DFT results

At the PBE level, a Si$_{B}$ center in AlAs$_2$B (R3m) (1 in 7) shows a lattice parameter a of 3.779 Å, a c of 18.75 Å, an average distance from the impurity site to the 4 nearest atoms of 2.480 Å and a change in cell volume per atom of 3.342 %.
At the PBEsol level, Al substituting for Mg in zinc-blende MgSe (F-43m) (12.5% Al) shows a lattice parameter a of 5.939 Å, an average distance from the impurity site to the 4 nearest atoms of 2.499 Å and a change in cell volume per atom of 0.139 %.
According to r2SCAN, a F$_{O}$ center (site 6 of 6) in GeMgO$_5$Sn (Amm2) (1 in 30) has a lattice parameter a of 10.06 Å, a unit cell dimension b of 3.820 Å, a c of 9.990 Å, an average distance from the impurity site to the 3 nearest atoms of 2.171 Å and a change in cell volume per atom of 1.720 %.
According to PBEsol, MgV2O6 (Amm2) has a lattice parameter a of 5.126 Å, a unit cell dimension b of 5.425 Å and a c of 9.632 Å.
According to PBEsol, AsIn (P3m1) has a lattice parameter a of 4.298 Å and a c of 7.063 Å.
According to PBE, CoFe$_2$Zn (P4/mmm) has a lattice parameter a of 3.619 Å and a c of 3.661 Å.
According to r2SCAN, BaTe$_4$Th (C2/m) has a lattice parameter a of 16.32 Å, a unit cell dimension b of 6.505 Å, a c of 10.52 Å, a ρ of 6.732 g/cc, an average nearest-neighbor distance ⟨d$_{NN}$⟩ of 3.189 Å and a cell angle beta (conventional cell) of 129.0 deg. Measurements on it find b = 6.38 Å (100 K, X-ray diffraction, on the paper's own axes).
At the PBEsol level, CrSi (P2$_1$3) shows a lattice parameter a of 4.548 Å, a ρ of 5.654 g/cc, an average nearest-neighbor distance ⟨d$_{NN}$⟩ of 2.285 Å and a shortest interatomic contact of 2.285 Å. Measurements on it find a = 4.607 Å (cubic T^4_1, powder, XRD) and a density of 5.38 g/cm³ (B20).
At the r2SCAN level, a Te$_{As}$ center (site 2 of 2) in Al$_6$As$_4$PSb (C222) (6.25% Te) shows a lattice parameter a of 5.737 Å, a unit cell dimension b of 17.18 Å, a c of 5.755 Å, an average distance from the impurity site to the 4 nearest atoms of 2.696 Å and a change in cell volume per atom of 0.822 %.
At the r2SCAN level, a C$_{N}$ center in HLi$_4$N (I4$_1$/a) (1 in 10) shows a lattice parameter a of 4.854 Å, a c of 9.879 Å, an average distance from the impurity site to the 8 nearest atoms of 2.137 Å and a change in cell volume per atom of 1.366 %.
According to PBE, Au$_7$InO$_4$ (C2/m) has a lattice parameter a of 7.105 Å, a unit cell dimension b of 6.607 Å and a c of 9.966 Å.
According to PBE, a Ga$_{Si}$ center (site 1 of 2) in 4H-CSi (1 in 16) has a lattice parameter a of 3.102 Å, a c of 10.20 Å, an average distance from the impurity site to the 4 nearest atoms of 2.007 Å and a change in cell volume per atom of 1.258 %.